When CsNO3 (No. 160) is calculated with DFT-PBEsol, the density is 3.162 g/cm3, the average nearest-neighbor distance is 1.631 angstrom, the a-axis length is 5.858 angstrom and the mean bond length between the Cs site and its 9 nearest neighbours is 3.158 angstrom. When CsNO3 (P31) is measured, the density is 3.6524 g/cm³ (273 K).

We ran DFT-HSE06 on ZrTa2C (No. 194) and found that its E_form is -0.43 eV atom⁻¹.

When B4As3P (No. 215) is calculated with GFN1-xTB (tight binding), the hole effective mass (harmonic mean over directions) is 0.207 m_e, the Voigt–Reuss–Hill shear modulus is 129.8 GPa, the VRH-averaged elastic modulus E is 305.1 GPa, the maximum zone-centre vibrational frequency of the computational cell is 721.8 1/cm, the alloy formation enthalpy from the F-43m parent compounds BP and BAs is 9.429 meV per atom and the Hill-averaged Poisson ratio is 0.175.

We ran DFT-r2SCAN on W5Ag (Cmmm) (+2% biaxial strain in the (001) plane) and found that its a-axis length is 4.643 angstrom, its cell parameter along the b axis is 9.516 angstrom, its c-axis lattice parameter is 4.487 angstrom, its density is 17.20 g/cm3, its average nearest-neighbor distance is 2.714 angstrom and its minimum first-shell distance around W is 2.679 angstrom.

We ran SOGGA on La2Zn3Hg3Si2 (No. 5) and found that its electronic DOS in a window of about ±0.4 eV centered on the Fermi energy is 0.278 states/eV per atom and its alloy formation enthalpy from the I4mm parent compounds LaZn3Si and LaHg3Si is -19.31 meV per atom.

When Pt2Ni4Al3Ge3 (No. 139) is calculated with AM05, the E_form is -0.46 eV atom⁻¹.

When ReIr3 (No. 194) is calculated with DFT-r2SCAN, the E_form is -0.14 eV atom⁻¹.

When Rb4IrO4 (No. 12) is calculated with DFT-PBEsol, the net magnetization is 0.33 Bohr magnetons per atom.

When CaPbTi2O6 (Amm2) is calculated with DFT-HSE06, the calculated direct band gap is 3.615 eV.

We ran DFT (LDA) on ScTi2Si2 (P4/mbm) and found that its E_form is -0.77 eV atom⁻¹.

We ran rVV10 on LuBr2Cl (P1) (on the lattice of InBr2Cl) and found that its lowest zone-centre optic mode frequency (negative when imaginary) is 48.66 1/cm.

We ran r²SCAN+SOC on NiAlGe (No. 216) and found that its electronic DOS in a window of about ±0.2 eV centered on the Fermi energy is 0.332 states/eV per atom and its average electron speed at the Fermi level is 9.140 10⁵ m/s.

We ran PET-OMAD-S+D3(BJ) (machine-learned potential) on MgLu2HfO6 (No. 148) and found that its volume per atom is 12.3 Å³ per atom.

We ran DFT-PBEsol on wurtzite ZnS and found that its volume per atom is 19.2 Å³ per atom. As measured, it has a volume of 19.81 Å³/atom (diffraction).

We ran DFT-r2SCAN on HfNi3 (Pm-3m) and found that its E_form is -0.47 eV atom⁻¹. Experimentally, HfNi3 (P63/mmc) has a formation enthalpy of -200 kJ/mol.

When InZnAsO (R-3m) is calculated with DFT-r2SCAN (remark: doubtful: it includes the strain energy of another functional's geometry), the E_form is -0.72 eV atom⁻¹.

We ran r²SCAN-L on RbYS2 (No. 194) ((10-10) biaxial strain, ε = +2.25%) and found that its energy relative to the unstrained structure is 7.158 meV per atom and its mean in-plane stress σ∥ (positive = tensile) is 1.992 GPa.

When La3SbBiAs (No. 15) (P = 0.5 GPa) is calculated with DFT-HSE06, the volume per atom is 33.3 Å³ per atom.

When Mg2SnZn2Te5 (No. 44) (at the lattice parameters of Cd2SnZn2Te5) is calculated with DFT-HSE06, the calculated electronic band gap is 1.55 eV.

We ran DFT (LDA) on full-Heusler CrCo2Al and found that its net magnetization is 0.75 Bohr magnetons per atom. In experiments on CrCo2Al (Fm-3m), the saturation moment per atom is 0.388 μB.

When Ba2AuSb (Fm-3m) is calculated with DFT-r2SCAN, the volume per atom is 35.3 Å³ per atom.

When Mn2ReFeB4 (No. 6) is calculated with PET-OMat-S (machine-learned potential), the Voigt–Reuss–Hill shear modulus is 141.3 GPa, the VRH-averaged elastic modulus E is 357.6 GPa, the maximum zone-centre vibrational frequency of the computational cell is 750.2 1/cm, the alloy formation enthalpy from the Pm parent compounds Mn3FeB4 and Re3FeB4 is -7.952 meV per atom, the Hill-averaged Poisson ratio is 0.265 and the speed of sound (longitudinal, polycrystalline) is 6.893 km/s.

We ran DFT-PBEsol on Ba2IrPtO6 (Fm-3m) (remark: not the ground state) and found that its bulk modulus B is 151 GPa.

When YInS2 (R-3m) is calculated with optB88-vdW, the Debye temperature (elastic) is 277.4 K.